First-principles data

When In₄CdSb₄Se (R3m, no. 160) is calculated with Meep, on r2SCAN+rVV10 with the gap of HSE06, the polarization extinction ratio (PER) of the wire grid at 193 nm is 13.1 dB and the wire-grid transmission for the passed polarisation at 193 nm is 29 %.
When Tl₄Ca₃ (R-3, no. 148) is calculated with r²SCAN, the net magnetic moment μ is 0.00 μB per atom.
When the Sn₄TiO₁₀ (110) surface (P-42₁m, no. 113) is calculated with r2SCAN+rVV10, the surface energy is 1.35 J/m^2.
We ran r2SCAN with independent particles and HSE06's gap on ZrGe₂O₆ (Pbcn, no. 60) and found that its Abbe no. is 45.4, its variation of the optical absorption onset with polarisation is 0.55 eV, its high-frequency dielectric constant ε_∞ in the independent-particle approximation is 4.09, its photovoltaic efficiency limit for an absorber thickness of 500 nm is 0.0 % and its abs. coeff. (589 nm) is 0.00 per μm.
When In₂Na₂GeS₆ (Cc, no. 9) is calculated with HSE06+D3, the calculated lowest direct bandgap is 3.38 eV, the ρ_calc is 3.41 g cm⁻³ and the formation energy ΔE_cp relative to the most competing phases is 18 meV atom⁻¹. Experimentally, it has a band gap of 3.17 eV (powder, 298 K, UV-vis diffuse reflectance) and a density of 3.256 g/cm³ (monoclinic, from X-ray cell).
When CuTmSe₂ (P3m1, no. 156) is calculated with r2SCANh, the ΔE_f is -1.48 eV per atom.
When SrGa2Sb2O7 (R32) is calculated with HSE06, the calculated E_gap is 4.39 eV.
We ran the Bethe-Salpeter equation for an X-ray absorption spectrum (on r2SCAN's bands) on matlockite PbClF and found that its BSE absorption cross-section at the first F K-edge peak is 2.33 Mb.
We ran r²SCAN on Ni₁₉Ge₁₂ (C2, no. 5) and found that its imaginary part of the interband dielectric function averaged over 800–2500 nm is 38.8, its volume-normalized absorption cross-section of a small spherical particle in water, averaged over λ = 700–1350 nm is 5.3 μm² per μm³ and its volume-normalized absorption cross-section of a small spherical particle in water, averaged over λ = 400–700 nm is 21.2 μm² per μm³.
We ran PBEsol+DMFT at 600 K, paramagnetic on Fe₂SiO₄ (Pnma, no. 62) (double counting: following, kelvin: 600) and found that its PM-state E_gap (DMFT) is 3.4 eV, its largest long-lived local moment along one axis in paramagnetic DMFT is 3.88 μ_B and its largest unscreened (instantaneous) local moment along one axis within DMFT is 3.90 μ_B.
When YSe₅ (Cmcm, no. 63) is calculated with r2SCAN+D4, the net magnetic moment μ is 0.00 μB per atom.
We ran HSE06 on LaZnPO (P4/nmm) and found that its calculated lowest direct bandgap is 1.43 eV and its calculated band gap in the presence of spin-orbit coupling is 1.39 eV. In experiments on it, the band gap is 1.5 eV (approximate).
When CuY₃GeSe₇ (P6₃, no. 173) is calculated with r2SCAN+rVV10, the cell volume per atom is 23.1 Å^3/atom.
We ran r²SCAN on Re₆La₄O₁₉ (I23, no. 197) and found that its modulus of elasticity in shear is 66 GPa and its elastic modulus (E) is 171 GPa.
We ran PBEsol on SnTiO₄ (Cmm2, no. 35) and found that its bulk modulus B is 183 GPa.
We ran Boltzmann equation in the hybrid HSE06 on MnBO3 (C2/c) (temperature: 300) (remark: without scattering by spins) and found that its mean phonon thermal conductivity at 300 K from Boltzmann transport with the HSE06 hybrid functional is 14.84 W/m-K, its lattice thermal conductivity along the least conductive direction at 300 K (BTE, HSE06) is 6.50 W/m-K and its HSE06 Boltzmann-transport lattice thermal conductivity anisotropy (highest/lowest direction) at 300 K is 3.20.
We ran HSE06 on AlLiGeTe₄ (I-4, no. 82) and found that its calculated lowest direct bandgap is 2.08 eV and its calculated band gap in the presence of spin-orbit coupling is 1.08 eV.
We ran Boltzmann equation in the hybrid HSE06 on CrY₂SbO₇ (Imma, no. 74) (temperature: 300) and found that its avg. phonon linewidth/frequency (300 K, BTE, HSE06) is 3.81 % and its relative coherence contribution to the lattice thermal conductivity at 300 K (BTE, HSE06) is 19.10 %.
When Ca₂Na₅ (I4/mmm, no. 139) is calculated with r²SCAN, the ρ_calc is 1.18 g cm⁻³, the formation energy ΔE_cp relative to the most competing phases is 19 meV atom⁻¹, the cohesive energy (E_coh) is 1.35 eV per atom and the D(E_F) is 0.72 per eV per atom.
When the (123) surface of Be2PbSiP4 (I-4) is calculated with r²SCAN, the surface energy is 0.91 J/m^2.
We ran r2SCAN+rVV10 on SrSHBr (P6₃mc, no. 186) and found that its modulus of elasticity in shear is 8 GPa and its elastic modulus (E) is 21 GPa.
We ran r²SCAN on TaCaN₂ (R-3m, no. 166) and found that its modulus of elasticity in shear is 157.7 GPa and its elastic modulus (E) is 380 GPa.
When Bi₃PTe₂ (C2/c, no. 15) is calculated with r2SCAN+rVV10, for the best-conducting or the mean polarisation, the first plasmon energy E_p (best-conducting or mean polarisation) is 16.09 eV.
When NaSbS2 (C2/c) is calculated with BSE on r2SCAN, the S K-edge XLD is 0.15 Mb and the E_CBM − E_peak for the first S K-edge XANES peak (BSE) is 0.0 eV.